At the PET-OMat-S (machine-learned potential) level, lanthanum rhodium silicide (LaRhSi2) (P21/m) shows a bulk modulus of 108 GPa.
At the PET-OMat-S (machine-learned potential) level, a neutral P vacancy in CaMnNiP2 (I-4m2) (25-atom cell, from the pure elements) shows a formation energy of 2.8 eV.
According to PBEsol+SOC, the U-Ru-Sn compound U2Ru2Sn (P4/mbm) has a density of states within about 0.2 eV of the Fermi level of 2.037 states/eV per atom.
At the PBEsol level, the neutral point defect Ge_Si (site 3 of 5) in ordered SnSi2.5Ge0.5C3 (P1) (supercell size: 28 atoms) shows a density of states within about 0.4 eV of the Fermi level of 0.097 states/eV per atom.
At the r2SCAN level, the point defect Sb_Ti in Ge3 O8 Ti1 (Pmmm) (1 out of 4) shows a net spin moment of the cell of 1 μB and a largest spin moment on one atom of 0.357 μB.
At the LDA level, the neutral point defect Zn_Pt (site 3 of 3) in Pt-Pd-Zn compound Pt5PdZn2 (Pbam) (32-atom supercell, referenced to the pure elements) (remark: doubtful: it includes the strain energy of another functional's geometry) shows a formation energy of -0.6 eV.
According to HSE06, a neutral Zn interstitial in Cd2HgZn3Se6 (P3m1) (36-atom cell) has a theoretical widest gap near the Fermi level of 0.473 eV and a theoretical gap between filled and empty levels of 0.473 eV.
According to r2SCAN+D3(BJ)-ATM, Sn substituting for Ta in M'-YTaO4 (P2/c) (1 in 4) has a net spin moment of the cell of 1 μB and a largest spin moment on one atom of 0.284 μB.
According to r2SCAN, the (101) facet of yttrium boride (YB4) (P4/mbm) (5.2 Å thick) has a surface energy of 2.4 J/m².
At the rev-vdW-DF2 level, the (10-10) surface of ScS (P63/mmc) (6.1 Å film) (remark: doubtful: it includes the strain energy of another functional's geometry) shows a surface energy of 1.1 J/m².
At the PBEsol level, rubidium cobalt selenide (RbCo2Se2) (I4/mmm) shows a volume of 20 Å³ per atom.
According to r2SCAN, zinc manganese telluride (ZnMn2Te4) (I41/amd) has a density of states within about 0.4 eV of the Fermi level of 0.360 states/eV per atom, a spin polarisation near the Fermi level of 89.55 % and a largest spin moment on one atom of 4.216 μB.
At the rVV10 level, a sheet of ScPoBr (Pmmn) (2 layers) shows a cleavage energy of 0.3 J/m².
According to AM05, the point defect Ge_As in As2 Cu1 Ga3 Se2 (P-4m2) (1 out of 8) (remark: doubtful: it includes the strain energy of another functional's geometry) has a substitution energy of 0.8 eV.
According to r2SCAN+rVV10, a neutral Ni-on-Al antisite (12-fold site) in Ti6Ni7Al16 (Fm-3m) (29-atom cell, from the pure elements) (remark: doubtful: it includes the strain energy of another functional's geometry) has a formation energy of 0.5 eV.
According to PET-OMat-S (machine-learned potential), the V-Mn-Al compound V4MnAl (P4/mmm) has a volume of 13 Å³ per atom.
According to PBEsol, a neutral Y interstitial in YCuP (P63/mmc) (24-atom cell) has a density of states within about 0.4 eV of the Fermi level of 0.345 states/eV per atom.
According to PBEsol, S substituting for N (site 4 of 6) in TiVW4N6 (Pm) (1 in 12) has a density of states within about 0.4 eV of the Fermi level of 0.450 states/eV per atom.
At the LDA level, the point defect Sb_Se (site 4 of 6) in S4 Se6 Sn4 Zr1 (P3m1) (1 out of 18) (remark: doubtful: the moment doesn't fit the electron count, so bands are partly filled on this k-mesh) shows a net spin moment of the cell of 0.748 μB and a largest spin moment on one atom of 0.105 μB.
At the HSE06+D3(BJ) level, the point defect Sb_S (next to 2 In and 1 Sc) in scandium indium sulfide (ScInS3) (Cc) (1 out of 18) shows a substitution energy of 2.8 eV.
Measurements on bulk Sr2CdTeO6 (P21/c) find a band gap of 3.8 eV (powder, diffuse reflectance). According to r2SCAN, the (010) surface of Sr2CdTeO6 (C2/m) (5.7 Å film) has a theoretical smallest direct gap of 1.688 eV.
According to vdW-DF-cx, the (110) facet of Ti-Pd compound TiPd4 (I4/m) (8.7 Å thick) (remark: doubtful: it includes the strain energy of another functional's geometry) has a surface energy of 2.1 J/m².
According to HSE06+D3, a two-dimensional (2D) nanosheet of H1 Hg1 I1 (P1) (1-layer) has a cleavage energy of 0.1 J/m².
According to mBEEF, Au substituting for Sn in ilmenite CdSnO3 (R-3) (1 in 8) has a net spin moment of the cell of 1 μB and a largest spin moment on one atom of 0.342 μB.